Computed values

LaWO3N (Cc), compare: mixture / RPBE / GGA-RPBE energy gap: 2.79 eV
NiPdF4 (P-421m) / r2SCAN+U / G-modulus: 24 GPa / Young's modulus: 68 GPa
Cs2KYBr6 (P42/m) / r2SCAN+rVV10 / V/N: 35.8 Å³ per atom
orthorhombic Ce2RhPt4Si3 (Ibam) / r²SCAN / V/N: 18.0 Å³ per atom
perovskite LaTiO3 (Pnma) / r2SCAN+U / magnetic moment: 0.00 μB/atom; vs expt.: LaTiO3 (phase not stated): saturation moment per atom = 0.0014 μB (4.2 K, weak ferromagnet)
PbNi(SeO3)2 (Cmc21) / GGA-PBE / maximum local magnetic moment: 1.55 Bohr magnetons / net magnetization: 0.00 T / energy advantage of parallel spin alignment over the best alternative arrangement: -9 meV per magnetic atom
trigonal CoPd2Cl6 (P-31m) / r2SCAN+U / formation energy per atom: -0.74 eV atom⁻¹
monoclinic BiCdO2Cl (P21/m) / HSE06+D3 / V/N: 18.2 Å³ per atom; vs expt.: volume = 18.65 Å³/atom (293 K, diffraction)
monoclinic Li4CoRuO6 (C2) / r²SCAN / maximum local magnetic moment: 1.54 Bohr magnetons / net magnetization: 0.00 T / energy advantage of parallel spin alignment over the best alternative arrangement: -3 meV per magnetic atom
Li2Ni3RuO8 (P-1) / r2SCAN+U / V/N: 10.1 Å³ per atom
tetragonal AcTaO4 (I41/a) / HSE / computed E_gap: 6.57 eV
UPtAs (P-3m1) / r²SCAN / energy advantage of parallel spin alignment over the best alternative arrangement: -15 meV per magnetic atom
orthorhombic SrPdZrSe3 (Cmcm) / optB86b-vdW / formation energy per atom: -1.39 eV atom⁻¹
KNi5Ge3 (Cmcm) / r²SCAN / theoretical density: 6.74 g/cm3 / signed distance to the hull of all other phases (positive above): 43 meV atom⁻¹ / atomization energy per atom: 4.19 eV atom⁻¹ / DOS(E_F): 0.44 per eV per atom
Li5IO6 (C2/m) / r²SCAN / theoretical density: 4.01 g/cm3 / signed distance to the hull of all other phases (positive above): -263 meV atom⁻¹ / atomization energy per atom: 3.87 eV atom⁻¹
NiMn4F10 (P42/mnm) / r2SCAN+U / formation energy per atom: -2.82 eV atom⁻¹